First-principles data

Calculations on InI3 (space group R-3) with HSEsol yield a theoretical band gap of 2.63 eV. In experiments on it, the band gap is 2.01 eV (powder, diffuse reflectance).
With PBE0, we obtain for rutile-type silica a theoretical band gap of 8.54 eV. Experimentally, it has an optical gap of 8.75 eV (single crystal, 290 K, optical absorption threshold).
Calculations on F$_{6}$HgI$_{2}$Si (space group #2) with hybrid DFT (HSE06) yield a theoretical band gap of 2.90 eV.
With hybrid DFT (HSE06), we obtain for MgAl2(AsO4)2(OH)2·8H2O (space group P-1) a theoretical band gap of 6.30 eV.
Calculations on GeHfPt (space group #62) with DFT (PBEsol) yield a theoretical band gap of 0.00 eV.
Calculations on Pd2HfO6 (space group Pnnm) with DFT (r2SCAN) yield a theoretical band gap of 0.35 eV.
With hybrid DFT (HSE06), we obtain for BCrMnO$_{4}$ (space group #62) a theoretical band gap of 3.11 eV.
Calculations on PdNbO4 (space group P2/c) with DFT (r2SCAN) yield a theoretical band gap of 0.54 eV.
Calculations on MgMo$_{2}$O$_{4}$ (space group #119) with DFT (r2SCAN) yield a theoretical band gap of 0.77 eV.
Calculations on Hf$_{3}$O$_{4}$ (space group #44) with DFT (r2SCAN) yield a theoretical band gap of 0.00 eV.
With hybrid DFT (HSE06), we obtain for ClPSi$_{3}$ (space group #11) a theoretical band gap of 1.80 eV.
Calculations on BiGaO3 (space group P4mm) with DD-r²SCANH with spin-orbit coupling yield a theoretical band gap of 3.18 eV.
With hybrid DFT (HSE06), we obtain for MoN$_{6}$Tc$_{2}$Zn$_{2}$ (space group #8) a theoretical band gap of 0.67 eV.
Calculations on GeO$_{4}$Si (space group #82) with hybrid DFT (HSE06) yield a theoretical band gap of 6.80 eV.
With hybrid DFT (HSE06), we obtain for NaMnFeO5 (space group Cmc21) a theoretical band gap of 1.61 eV.
With hybrid DFT (HSE06), we obtain for H$_{4}$MnN$_{2}$ (space group #137) a theoretical band gap of 3.41 eV.
With GW (G0W0 from r²SCAN), we obtain for Al$_{2}$O$_{6}$W (space group #162) a theoretical band gap of 4.12 eV.
With r²SCAN+U, we obtain for CoO2 (space group Fd-3m) a theoretical band gap of 1.40 eV.
Calculations on MnNiS$_{2}$ (space group #164) with r²SCAN+rVV10 yield a theoretical band gap of 0.49 eV.
Calculations on C$_{2}$O$_{5}$Rh (space group #143) with HSE06+D3 yield a theoretical band gap of 2.44 eV.
With hybrid DFT (HSE06), we obtain for BaI$_{6}$MgNa$_{2}$ (space group #4) a theoretical band gap of 4.37 eV.
Calculations on AlAs$_{3}$Ca$_{3}$ (space group #62) with DD-r²SCANH with spin-orbit coupling yield a theoretical band gap of 1.53 eV.
With hybrid DFT (HSE06), we obtain for Ag$_{2}$Cs$_{4}$S$_{8}$TaV (space group #22) a theoretical band gap of 2.53 eV.
Calculations on Cu$_{2}$Ni$_{3}$W (space group #12) with DFT (r2SCAN) yield a theoretical band gap of 0.00 eV.
Calculations on Ru2Ge3 (space group Pbcn) with hybrid DFT (HSE06) yield a theoretical band gap of 0.86 eV. In experiments on it, the band gap is 0.52 eV (orthorhombic, resistivity vs temperature).
Calculations on Ti2CrPt (space group Fm-3m) with DFT (PBEsol) yield a theoretical band gap of 0.00 eV.
Calculations on zinc chloride (ZnCl$_{2}$) (space group #166) with r²SCAN+rVV10 yield a theoretical band gap of 4.95 eV.
Calculations on As$_{5}$Ba$_{3}$WY (space group #2) with DFT (r2SCAN) yield a theoretical band gap of 0.64 eV.
With r²SCAN+rVV10, we obtain for O$_{5}$TeZn$_{3}$ (space group #4) (nonmagnetic calculation) a theoretical band gap of 2.53 eV.
Calculations on Nb$_{2}$O$_{9}$V$_{4}$ (space group #9) with DFT (r2SCAN) yield a theoretical band gap of 0.20 eV.
With GW (G0W0 from HSE06), we obtain for Si3O6I (space group R-3m) a theoretical band gap of 5.32 eV.
With hybrid DFT (HSE06), we obtain for CaLaAlHfO6 (space group P21) a theoretical band gap of 6.61 eV.